Relaxed structures from a DFT study of anatase TiO2 (I41/amd) with F on 1.56% of the O sites (9.1×10²⁰ cm⁻³); periodic array of neutral dopants, at the undoped r2SCAN lattice

They can include metastable forms, forms that only their symmetry keeps from distorting, and reference structures, such as a clean host or a free molecule. Many lattices were held, and may come from another functional.

A doped cell (1 F, 63 O and 32 Ti atoms), relaxed in r2SCAN on the undoped crystal's lattice:
96
Lattice="-7.5551 -7.5551 0 7.5551 -7.5551 0 0 -7.5551 9.58" pbc="T T T"
O 0 -14.166 0.793
O -3.777 -10.39 0.777
O 0.002 -10.388 0.787
O -3.777 -6.634 0.806
O 0 -6.611 0.793
O 3.778 -6.589 0.807
O -0.002 -2.833 0.786
F 3.777 -10.389 0.898
Ti 0.002 -12.276 1.193
Ti -3.777 -12.24 1.204
Ti -3.777 -8.539 1.203
Ti 0.001 -8.5 1.193
Ti 3.778 -8.363 1.225
Ti -3.777 -4.86 1.225
Ti -0.001 -4.722 1.193
Ti -0.001 -0.945 1.193
O -1.889 -12.27 1.601
O 1.897 -12.264 1.599
O -5.666 -8.507 1.6
O -1.889 -8.508 1.6
O 1.897 -8.514 1.599
O 5.658 -8.514 1.598
O -1.897 -4.709 1.598
O 1.889 -4.716 1.6
O -0.003 -16.055 3.181
O -3.777 -12.268 3.181
O 0.003 -12.275 3.182
O 3.778 -12.302 3.192
O -3.778 -8.51 3.181
O 0.003 -8.501 3.182
O 3.778 -8.475 3.192
O -0.003 -4.721 3.181
Ti -1.884 -16.056 3.595
Ti -1.886 -12.28 3.587
Ti 1.884 -12.276 3.595
Ti -5.669 -8.498 3.587
Ti -1.886 -8.498 3.587
Ti 1.884 -8.501 3.596
Ti -1.884 -4.721 3.595
Ti 1.886 -4.725 3.587
O -1.884 -14.163 3.996
O 1.885 -14.168 3.996
O -5.675 -10.388 3.996
O -1.88 -10.389 3.996
O 1.901 -10.388 3.996
O 5.656 -10.388 3.995
O -1.884 -6.614 3.996
O 1.884 -6.608 3.996
O -1.89 -16.052 5.58
O 1.891 -16.057 5.577
O -5.664 -12.275 5.577
O -1.889 -12.275 5.578
O 1.89 -12.279 5.58
O 5.666 -12.279 5.579
O -1.89 -8.501 5.578
O 1.891 -8.497 5.58
Ti 1.846 -17.943 5.968
Ti -1.878 -14.162 5.982
Ti 1.88 -14.169 5.981
Ti -1.845 -10.388 5.968
Ti 1.894 -10.388 5.978
Ti 5.663 -10.388 5.978
Ti -1.878 -6.614 5.981
Ti 1.88 -6.607 5.982
O -0.006 -17.943 6.383
O -3.777 -14.158 6.4
O 0.001 -14.166 6.393
O 3.778 -14.174 6.4
O -3.777 -10.388 6.395
O 0.007 -10.388 6.383
O 3.778 -10.389 6.387
O 0.001 -6.61 6.393
O -1.89 -17.944 7.968
O 1.882 -17.944 7.972
O 1.891 -14.189 7.977
O 5.665 -14.188 7.976
O -5.664 -14.144 7.977
O -1.89 -14.144 7.977
O -1.881 -10.389 7.972
O 1.891 -10.389 7.968
Ti -3.777 -14.168 8.35
Ti 3.778 -14.166 8.349
Ti -3.777 -10.389 8.267
Ti 0 -21.721 8.386
Ti -0.008 -17.944 8.389
Ti 0.001 -14.166 8.386
Ti 0.008 -10.389 8.389
Ti 3.778 -10.39 8.356
O -0.011 -19.833 8.787
O -0.011 -16.054 8.787
O 3.778 -16.099 8.849
O -3.777 -16.045 8.783
O 0.012 -12.278 8.786
O 3.778 -12.289 8.783
O -3.777 -12.234 8.849
O 0.012 -8.499 8.786
